First-principles data

r2SCAN predicts that Ag3PSe4 in Pmn21 has a cell parameter a of 7.957 Å, a b of 7.343 Å and a cell length c of 6.675 Å.

PBEsol gives the (11-20) surface of InAlPSb in R3m (10.5 Å film) a calculated band-gap energy of 0.4 eV.

r2SCAN gives Ni on the Pd site (Ni_Pd) (14-fold site) in In3Pd4Mg2 in P-3m1 (1/16 substitution) a cell parameter a of 4.548 Å, a cell length c of 8.729 Å, an average nearest-neighbor distance at the 14-coordinate dopant site of 3.015 Å and a per-atom volume change ΔV/V_0 of -0.453 %.

PBEsol predicts that the (101) surface of Sr5AgZn4 in P4/mmm (7.5 Å film) has a work function Φ of 3.1 eV.

LAK gives Tl on the In site (Tl_In) in InPt4Sr in F-43m (1/4 substitution) (remark: doubtful: it includes the strain energy of another functional's geometry) a substitutional energy of 0.4 eV.

HSE06 predicts that Zn substituting for Ge in post-perovskite MgGeO3 in Cmcm (1 in 6) has a calculated widest gap in the density of states around E_F of 2.985 eV, a calculated energy gap between occupied and unoccupied states of 0.506 eV, a total magnetic moment per cell of 2 μB and a largest on-site spin moment of 0.401 μB. In experiments on undoped MgGeO3 (Pbca), the optical gap is 5.68 eV (polycrystal, 295 K, diffuse reflectance).

r2SCAN predicts that As on the Se site (As_Se) (site 3 of 3) in a sheet of Pt3TeS2Se3 (1/9 substitution) (remark: doubtful) has a work function Φ of 5.3 eV.

GAM predicts that a neutral P-on-Co antisite in BaCo2P2O8 in R-3 (52-atom cell) has a total magnetic moment per cell of 20 μB and a largest on-site spin moment of 2.550 μB.

SevenNet-l3i5 (machine-learned potential) predicts that Ir2Ti2Y in I4/mmm (remark: doubtful: it relaxed to a cell whose proportions differ from the given one's by over 8%) has a bulk modulus B_0 of 134 GPa.

r2SCAN gives S substituting for P (next to 4 In) in In2Al3P5 in I-4m2 (1 in 25) a cell parameter a of 3.982 Å, a cell length c of 28.36 Å, an average nearest-neighbor distance at the 4-coordinate dopant site of 2.606 Å and a per-atom volume change ΔV/V_0 of -0.076 %.

vdW-DF3-opt1 gives Ba substituting for La in LaSc5Al4 in P4/mmm (1 in 4) (remark: doubtful: it includes the strain energy of another functional's geometry) a substitutional energy of 0.9 eV.

rev-vdW-DF2 gives AlCu4WTi2 in P2_1/m a calculated band-gap energy of 0.0 eV.

HISS+SOC predicts that the (100) surface of BaPd2Sn2 in P4/nmm (4.7 Å film) (remark: doubtful: it includes the strain energy of another functional's geometry) has a γ_surf of 0.7 J m⁻².

LDA gives ordered Sc0.4In0.2Ga0.4N in C2/m (remark: doubtful: it includes the strain energy of another functional's geometry) an enthalpy of formation of -1.0 eV/atom.

PBEsol predicts that a (100)-oriented surface of Fe4DySi2 in P4_2/mnm (film thickness 10.4 Å) has a γ_surf of 2.4 J m⁻².

MACE-MPA-0 (machine-learned potential) predicts that the (110) surface of NiCuTe in F-43m (10.2 Å film) has a γ_surf of 0.6 J m⁻².

optB88-vdW predicts that Br substituting for Te (site 1 of 2) in Sb4Te2Se in C2/m (1 in 12) has a calculated energy gap between occupied and unoccupied states of 0.000 eV.

r²SCAN+rVV10 gives a two-dimensional crystal of ordered Sn0.5Ge0.5SSe in P2_1/m (4-layer slab) an ionization potential (IP) of 6.1 eV.

PBEsol gives ZrTl2Se3 in P2_1/m a Debye characteristic temperature from elastic data of 173.9 K.

PBEsol predicts that Ir4SbAs3S4 in R3 has a calculated band-gap energy of 1.2 eV.

r2SCAN gives Al3MgPd4 in Im-3m a DOS near E_F (about ±0.4 eV) of 0.332 states/eV per atom, a polycrystalline shear modulus in the Voigt-Reuss-Hill approximation of 50.05 GPa, a polycrystalline Young's modulus (Hill) of 135.6 GPa, a Poisson's ratio (Hill) of 0.354, a polycrystalline longitudinal sound velocity of 5.399 km/s and a transverse sound velocity v_t of the polycrystalline aggregate of 2.565 km/s.

HSE12 gives a (110)-oriented surface of Nb2Ta9 in C2/m (film thickness 8.9 Å) a work function Φ of 4.2 eV.

r²SCAN+SOC gives Nb substituting for Mo in MoP in P3m1 (1 in 18) (remark: doubtful: it includes the strain energy of another functional's geometry) a substitutional energy of -0.6 eV.

PET-MAD-S 1.6 (machine-learned potential) predicts that a (100)-oriented surface of SnPd2BaSb in P4/nmm (film thickness 9.3 Å) has a γ_surf of 0.8 J m⁻².